rock-salt VN in Fm-3m by GGA-PBE => electronic density of states near the Fermi level (within about 0.2 eV) 0.844 states/eV per atom, mean Fermi velocity ⟨vF⟩ 4.309 10⁵ m/s, G_VRH 163.3 GPa, VRH Young's modulus 418.4 GPa, elastic tensor component C11 623.6 GPa, elastic tensor component C12 165.6 GPa [experimental value: shear modulus 159 GPa (isotropic average), Young's modulus 380 GPa (cubic, 298 K); VN (Fm-3m): C11 533 GPa (film, line-focus acoustic microscopy); VN (cubic, Fm-3m): C12 121 GPa (epitaxial single-crystal film on MgO(001), 1.2 um thick, SAW velocity directional variation)]
B2 AgCd by GGA-PBEsol => electronic density of states near the Fermi level (within about 0.2 eV) 0.245 states/eV per atom, mean Fermi velocity ⟨vF⟩ 15.43 10⁵ m/s, free-carrier plasma energy averaged over all directions 9.359 eV, direction-averaged resistivity scaling figure of merit (ρ0λ) 8.817 10⁻¹⁶ Ω m²
orthorhombic Mn2FePt3 in Pmmm, #47 by GGA-PBEsol (remark: not the ground state; doubtful) => electronic density of states near the Fermi level (within about 0.2 eV) 0.937 states/eV per atom, spin polarization ratio near the Fermi energy -15.53 %, largest local magnetic moment (spin contribution) 3.557 Bohr magnetons
monoclinic TiPt2NiSi4 in Pm, #6, [010] axis strained uniaxially by -1% by GGA-PBE => electronic density of states near the Fermi level (within about 0.2 eV) 0.572 states/eV per atom, strain energy per atom 0.466 meV per atom, uniaxial stress σ (positive in tension) -0.988 GPa
cubic iron in Im-3m, #229 by WC => electronic density of states near the Fermi level (within about 0.2 eV) 0.934 states/eV per atom, mean Fermi velocity ⟨vF⟩ 4.408 10⁵ m/s, spin polarization ratio near the Fermi energy 38.62 %, largest local magnetic moment (spin contribution) 2.050 Bohr magnetons [experimental value: ordered moment 2.22 μB (bcc, for Fe, polarised neutron diffraction)]
monoclinic CoFe in Cm, #8 by DFT-LDA => electronic density of states near the Fermi level (within about 0.2 eV) 0.768 states/eV per atom, spin polarization ratio near the Fermi energy -63.53 %, largest local magnetic moment (spin contribution) 2.715 Bohr magnetons [experimental value: CoFe (Pm-3m): ordered moment 2.8 μB (for Fe, ordered alloy, approximate, neutron diffraction and magnetization)]
trigonal Hf2ZrC2N in P3m1, #156, +2.4% (0001) biaxial strain by RPBE => electronic density of states near the Fermi level (within about 0.2 eV) 0.176 states/eV per atom
hexagonal Ti6BSi2 in P-62m, #189 by PW91 => electronic density of states near the Fermi level (within about 0.2 eV) 0.672 states/eV per atom
La2AgInSb4 in P-4m2 by GGA-PBEsol => electronic density of states near the Fermi level (within about 0.2 eV) 0.445 states/eV per atom
orthorhombic FePtNi2 in Cmmm, #65 by GGA-PBEsol => electronic density of states near the Fermi level (within about 0.2 eV) 1.068 states/eV per atom, mean Fermi velocity ⟨vF⟩ 2.725 10⁵ m/s, spin polarization ratio near the Fermi energy -60.71 %, largest local magnetic moment (spin contribution) 2.904 Bohr magnetons
orthorhombic Ta2Ru3Co3 in Pmmm, #47 by PBE+rVV10L => electronic density of states near the Fermi level (within about 0.2 eV) 1.067 states/eV per atom
Sr2HfRuO6 in I4/m, +1% biaxial strain in the (100) plane by RPBE => electronic density of states near the Fermi level (within about 0.2 eV) 0.295 states/eV per atom, spin polarization ratio near the Fermi energy -99.42 %, largest local magnetic moment (spin contribution) 1.375 Bohr magnetons, strain energy per atom 2.366 meV per atom, mean biaxial stress (tension positive) 2.742 GPa
trigonal InGaNAs in P3m1, #156, +2.4% (0001) biaxial strain by GGA-PBEsol => electronic density of states near the Fermi level (within about 0.2 eV) 0.290 states/eV per atom, mean Fermi velocity ⟨vF⟩ 3.855 10⁵ m/s, mean biaxial stress (tension positive) 1.814 GPa
Ta2GeSi3 in C2 by r2SCAN meta-GGA => electronic density of states near the Fermi level (within about 0.2 eV) 0.289 states/eV per atom
trigonal PtSeTe in P3m1, #156, at 1.5 GPa by vdW-DF2 (remark: doubtful: it relaxed to a cell whose proportions differ from the given one's by over 8%) => electronic density of states near the Fermi level (within about 0.2 eV) 0.331 states/eV per atom, mean Fermi velocity ⟨vF⟩ 4.309 10⁵ m/s
rock-salt indium nitride in Fm-3m, #225, +2.4% (001) biaxial strain by PW91 (remark: doubtful) => electronic density of states near the Fermi level (within about 0.2 eV) 0.026 states/eV per atom